DFT (PBEsol) run on ZrNCl, I substituting for Cl in a sheet, 1 in 8 finished: cell parameter a = 3.601 Å, thickness between the outermost atoms = 6.638 Å, average distance from the dopant site to its 6 nearest neighbors = 3.237 Å, change in the in-plane area per atom = 0.566 %
DFT (r2SCAN) run on Mo2N4NbTi (space group P2/m) finished: cell parameter a = 4.982 Å, lattice constant b = 2.873 Å, c lattice constant = 5.662 Å, lattice parameter β (conventional cell) = 90.00 degrees
DFT (PBEsol) run on tetragonal GeS2 (space group I-42d) finished: cell parameter a = 5.569 Å, c lattice constant = 9.038 Å, mass density = 3.240 g cm⁻³, mean nearest-neighbour distance = 2.236 Å, closest atom–atom distance = 2.236 Å [measured: a = 5.48, c = 9.14 Å (II); GeS2 (phase not stated): density = 2.94 g/cm³ (287 K)]
DFT (PBE) run on L12 Pd3Pt finished: cell parameter a = 3.943 Å
DFT (PBEsol) run on hafnium carbide (space group I4/mmm), nitrogen dopant on a carbon site, 6.25% N-doped, under +1% (001) epitaxial strain finished: cell parameter a = 3.289 Å, c lattice constant = 4.579 Å, average distance from the dopant site to its 6 nearest neighbors = 2.318 Å, change in average atomic volume = -0.169 %
DFT (PBEsol) run on cubic perovskite calcium stannate (space group Pm-3m) finished: cell parameter a = 4.023 Å, mass density = 5.272 g cm⁻³, mean nearest-neighbour distance = 2.178 Å, mean interatomic distance between calcium and its 12 nearest neighbouring atoms = 2.845 Å [measured: a = 3.8 Å (diffraction); CaSnO3 (perovskite type, Pnma): density = 5.572 g/cm³ (X-ray cell volume)]
DFT (PBEsol) run on Cd4Te3Se (space group P-43m) finished: cell parameter a = 6.392 Å
PBE+D3(BJ) run on Sn3S5Se (space group Cm), As substituting for S (site 5 of 5), 10% As finished: cell parameter a = 12.84 Å, lattice constant b = 3.757 Å, c lattice constant = 8.545 Å, average distance from the dopant site to its 3 nearest neighbors = 2.707 Å, change in average atomic volume = -2.387 %
DFT (PBEsol) run on Cu2In2S3Se (space group C2), Br substituting for S (site 1 of 2), 1 in 12 finished: cell parameter a = 12.60 Å, lattice constant b = 5.594 Å, c lattice constant = 5.588 Å, average distance from the dopant site to its 4 nearest neighbors = 2.746 Å, change in average atomic volume = 2.592 %
r2SCAN+D3(BJ) run on Mo3Te8Zr (space group Pm), bismuth dopant on a tellurium site (site 3 of 8), substitution level 1/16 finished: cell parameter a = 6.630 Å, lattice constant b = 3.519 Å, c lattice constant = 13.45 Å, average distance from the dopant site to its 3 nearest neighbors = 2.928 Å, change in average atomic volume = 0.480 %
DFT (PBEsol) run on In2GaAs3 (space group I-4m2), S substituting for As (next to 2 Ga and 2 In), 1 in 15 finished: cell parameter a = 4.206 Å, c lattice constant = 17.92 Å, average distance from the dopant site to its 4 nearest neighbors = 2.574 Å, change in average atomic volume = 0.292 %
DFT (PBEsol) run on Al3In2N6Sc (space group P3m1) finished: cell parameter a = 3.290 Å, c lattice constant = 16.30 Å
r2SCAN+D3(BJ) run on MoS2Te2W (space group Cm) finished: cell parameter a = 13.20 Å, lattice constant b = 3.349 Å, c lattice constant = 5.802 Å, mass density = 7.843 g cm⁻³, mean nearest-neighbour distance = 2.513 Å, lattice parameter β (conventional cell) = 98.43 degrees
DFT (r2SCAN) run on chalcopyrite zinc germanium arsenide finished: cell parameter a = 5.674 Å, c lattice constant = 11.21 Å [measured: a = 5.67 Å (chalcopyrite, X-ray diffraction)]
DFT (PBE) run on C2Sc3Tl2V3 (space group P-4m2) finished: cell parameter a = 4.339 Å, c lattice constant = 8.572 Å
DFT (PBE) run on Ti2CN (space group P4/mmm), Zr substituting for Ti (next to 4 C and 2 N), 1 in 16 finished: cell parameter a = 3.055 Å, c lattice constant = 4.309 Å, average distance from the dopant site to its 6 nearest neighbors = 2.216 Å, change in average atomic volume = 1.984 %
DFT (PBE) run on AlIn4N2Sb3 (space group Cm), selenium dopant on an antimony site (next to 4 In), substitution level 1/9 finished: cell parameter a = 7.170 Å, lattice constant b = 4.140 Å, c lattice constant = 17.74 Å, average distance from the dopant site to its 4 nearest neighbors = 2.740 Å, change in average atomic volume = -0.590 %
DFT (r2SCAN) run on lautite (AsCuS) finished: cell parameter a = 11.34 Å, lattice constant b = 3.769 Å, c lattice constant = 5.410 Å [measured: a = 11.356, b = 3.754, c = 5.453 Å (diffraction, on the paper's own axes)]
DFT (PBEsol) run on AlAsInSb (space group R3m), germanium dopant on an arsenic site, substitution level 1/7 finished: cell parameter a = 4.267 Å, c lattice constant = 21.48 Å, average distance from the dopant site to its 4 nearest neighbors = 2.535 Å, change in average atomic volume = -0.540 %
DFT (PBEsol) run on C2Hf3N (space group Immm) finished: cell parameter a = 3.234 Å, lattice constant b = 4.562 Å, c lattice constant = 9.701 Å
DFT (PBEsol) run on Li6AgZn (space group R-3m) finished: cell parameter a = 4.498 Å, c lattice constant = 22.03 Å
DFT (PBEsol) run on O4RhTa (space group I41md) finished: cell parameter a = 6.692 Å, c lattice constant = 5.952 Å, mass density = 8.669 g cm⁻³, mean nearest-neighbour distance = 1.963 Å, mean interatomic distance between rhodium and its 6 nearest neighbouring atoms = 2.018 Å
PBE+D3(BJ) run on SSe5Sn4Te2 (space group P3m1) finished: cell parameter a = 3.862 Å, c lattice constant = 24.46 Å
DFT (PBEsol) run on SSeTeZn3 (space group P3m1) finished: cell parameter a = 4.021 Å, c lattice constant = 9.853 Å, mass density = 5.231 g cm⁻³, mean nearest-neighbour distance = 2.408 Å, closest atom–atom distance = 2.324 Å
DFT (r2SCAN) run on BaCaO6Ti2 (space group Amm2) finished: cell parameter a = 7.818 Å, lattice constant b = 5.579 Å, c lattice constant = 5.618 Å
DFT (PBEsol) run on BaSrRu2O6 (space group Amm2) finished: cell parameter a = 7.446 Å, lattice constant b = 3.237 Å, c lattice constant = 10.27 Å
DFT (PBEsol) run on Fe2Ni3Pt3 (space group P4mm), gold dopant on a nickel site (next to 4 Fe, 6 Ni and 2 Pt), 8.33% Au doping finished: cell parameter a = 3.757 Å, c lattice constant = 7.255 Å, average distance from the dopant site to its 12 nearest neighbors = 2.644 Å, change in average atomic volume = 1.802 %
DFT (PBEsol) run on Sc2InN3, (001) film, about 10 Å thick ({110} on the underlying cubic axes) finished: cell parameter a = 3.215 Å, lattice constant b = 4.531 Å, mean nearest-neighbour distance = 2.140 Å, thickness between the outermost atoms = 8.064 Å
DFT (PBEsol) run on wurtzite boron arsenide (space group P63mc) finished: cell parameter a = 3.361 Å, c lattice constant = 5.565 Å
DFT (PBE) run on S3Te (space group Im-3m), iodine dopant on a tellurium site, substitution level 1/8 finished: cell parameter a = 5.541 Å, average distance from the dopant site to its 6 nearest neighbors = 2.964 Å, change in average atomic volume = 1.755 %
DFT (r2SCAN) run on Cd2MgSeTe2 (space group P3m1), bismuth dopant on a selenium site, substitution level 1/4 finished: cell parameter a = 4.582 Å, c lattice constant = 10.97 Å, average distance from the dopant site to its 4 nearest neighbors = 2.886 Å, change in average atomic volume = 2.607 %
DFT (r2SCAN) run on Au2Th (space group P6/mmm) finished: cell parameter a = 4.777 Å, c lattice constant = 3.451 Å, mass density = 15.24 g cm⁻³, mean nearest-neighbour distance = 2.923 Å, mean interatomic distance between gold and its 3 nearest neighbouring atoms = 2.758 Å [measured: a = 4.747, c = 3.421 Å (diffraction)]